Computed values

Calculations on Ti2PtAgAl2 [#187] with r2SCAN yield a volume of 15.8 Å³/atom.

With PBEsol, we obtain for KRb2BiF6 [R3] a mean electronic relative permittivity of 2.204, a long-wavelength refractive index (mean over directions) of 1.485 and a birefringence (extraordinary less ordinary index) of -0.012.

With HISS, we obtain for RbKH2I4 [#23] a theoretical smallest direct gap of 5.085 eV, a hole mass (harmonic mean over directions) of 0.865 m_e, a shear modulus (Hill average) of 4.91 GPa, a Young's modulus (Hill average) of 12.52 GPa, a Poisson's ratio (Hill average) of 0.276 and a longitudinal speed of sound in a polycrystal of 2.112 km/s.

With HSEsol+SOC, we obtain for PtSi [P4/nmm] a density of states within about 0.2 eV of the Fermi level of 0.092 states/eV per atom.

With EV93, we obtain for CaHgSe2 [#166] a hole mass (harmonic mean over directions) of 0.437 m_e.

Calculations on Sn3S2Se4 [#156] with optB88-vdW yield a lowest optical phonon at the zone centre (negative if imaginary) of 20.83 cm⁻¹.

As measured, unstrained NbRh3 (Pm-3m) has a volume of 14.34 Å³/atom (diffraction). With PBEsol, we obtain for NbRh3 [#221] (-1% equibiaxial strain in (111)) a volume of 14.0 Å³/atom.

With PBEsol, we obtain for Mo6GaSb [#200] a phonon-limited resistivity at 300 K of 16.3 μΩ cm.

With PET-OMAD-S (machine-learned potential), we obtain for Na2Mg2PAs [#99] a volume of 22.0 Å³/atom.

Calculations on Ag3Al2GaS6 [P31m] with rev-vdW-DF2 (remark: doubtful: it includes the strain energy of another functional's geometry) yield a formation energy of -0.71 eV/atom.

Calculations on TiSi3C4 [#25] (-0.5% equibiaxial strain in (001)) with r2SCAN yield a lowest optical phonon at the zone centre (negative if imaginary) of 201.0 cm⁻¹, a mean electronic relative permittivity of 9.155 and a long-wavelength refractive index (mean over directions) of 3.026.

When unstrained V2O5 (Pmmn) is measured, the band gap is 2.2 eV. Calculations on alpha-V2O5 (-3% equibiaxial strain in (100)) with r2SCAN yield a theoretical band gap of 2.04 eV.

With r2SCAN, we obtain for Ba3SrNb2O9 [#164] (+2.4% equibiaxial strain in (0001), other strain components zero) a theoretical smallest direct gap of 3.340 eV.

Calculations on MgIn2SiO6 [#148] with r2SCAN+D3(BJ) yield a lowest optical phonon at the zone centre (negative if imaginary) of 102.8 cm⁻¹, a mean electronic relative permittivity of 3.962, a long-wavelength refractive index (mean over directions) of 1.990 and a birefringence (extraordinary less ordinary index) of -0.054.

With HSE06, we obtain for ScAg4 [#87] a theoretical band gap of 0.00 eV.

With r2SCAN+rVV10, we obtain for CuZnSb [Cmcm] (on the lattice of CuZnBi) (remark: without LO-TO splitting) a highest zone-center phonon frequency of 232 cm-1.